HSE06@PBE gives ordered Ga₀.₅Al₁.₅O₃ in No. 6 a calculated energy band gap of 5.10 eV. Measurements on Ga0.5Al1.5O3 (alloy, R-3c) find a band gap of 7.88 eV (film, XPS energy-loss onset).
HSE03 gives ScPS4 in I-4 a calculated energy band gap of 1.99 eV.
LAK gives Ag2NiSn in F-43m (-1.5% uniaxial strain along [001]) a calculated energy band gap of 0.00 eV.
optB88-vdW gives BiKO₆Ti₂ in No. 25 (at a pressure of 7.5 GPa) a calculated energy band gap of 2.38 eV. Experiment gives K0.5Bi0.5TiO3 (alloy, P4mm) at ambient pressure an optical gap of 3.01 eV (ceramic, direct, (αhν)^2 plot, UV-visible Tauc plot).
r2SCAN0 predicts that CdI2-type HfSe₂ (-0.75% (0001) biaxial strain) has a calculated energy band gap of 1.75 eV. Experiment gives unstrained HfSe2 (P-3m1) a band gap of 1.13 eV.
PBE predicts that MoTa in No. 166 (at a pressure of 6 GPa) has a calculated energy band gap of 0.00 eV.
vdW-DF2 gives Al₆IrRh in No. 187 (in the IrRhCu₆ lattice) a calculated energy band gap of 0.00 eV.
PBEsol predicts that In2GaYN4 in Pm has a calculated energy band gap of 0.65 eV.
PBE gives Cd₄MnTe₅ in No. 44 a calculated energy band gap of 0.44 eV. As measured, Cd4MnTe5 (alloy, F-43m) has a band gap of 1.72 eV (UV-visible-NIR absorption edge).
PBE predicts that CHfN₂Nb₂ in No. 44 (uniaxial [010] strain of +2.4%) has a calculated energy band gap of 0.00 eV.
HSE06@PBE predicts that B₄GaP₅ in No. 8 (-1.2% (001) biaxial strain) has a calculated energy band gap of 0.98 eV.
LAK gives GeSc₄Te₇ in No. 164 (-1.6% (0001) biaxial strain) a calculated energy band gap of 0.50 eV.
LDA gives Al5GaAs4Sb2 in P1 (+2% biaxial strain in the (100) plane, other dimensions held) a calculated energy band gap of 0.59 eV.
HSE06 gives a free-standing 2D crystal of GeSe (under an in-plane biaxial strain of +3%) a calculated energy band gap of 1.55 eV.
HSE06@PBE gives ordered Ga₀.₅Al₀.₅N in No. 156 a calculated energy band gap of 3.99 eV.
rev-vdW-DF2 predicts that As₇Ga₃In₄ in No. 160 (-3% (0001) biaxial strain) has a calculated energy band gap of 0.00 eV.
PBE+D3(BJ) gives TaWSe4 in C2/m (+3% biaxial strain in the (100) plane) a calculated energy band gap of 0.00 eV.
PBEsol predicts that ordered ZnS₀.₅Se₀.₅ in No. 156 (+1% (0001) biaxial strain) has a calculated energy band gap of 1.28 eV.
WC predicts that ordered Zr₀.₂₅Hf₀.₇₅O₂ in No. 21 has a calculated energy band gap of 4.24 eV.
GW (G0W0 from PBEsol) gives GeO₄Zr in No. 115 a calculated energy band gap of 2.23 eV.
r2SCAN+D3(BJ) gives CGa₂S in No. 160 (+2% uniaxial deformation along [0001], cell otherwise fixed) a calculated energy band gap of 1.18 eV.
HSE06@PBE predicts that BaMgO₇Te₂ in No. 40 (uniaxial [100] strain of +3%) has a calculated energy band gap of 3.68 eV.
PBE0@PBE gives cubic perovskite BaO₃Sn (+1% uniaxial deformation along [111], cell otherwise fixed) a calculated energy band gap of 3.17 eV. Experiment gives unstrained BaO3Sn (perovskite, Pm-3m) a band gap of 3.1 eV.
HSE06@PBE gives kalsilite (KAlSiO4) in P63 (+2% biaxial strain in the (0001) plane) a calculated energy band gap of 6.15 eV.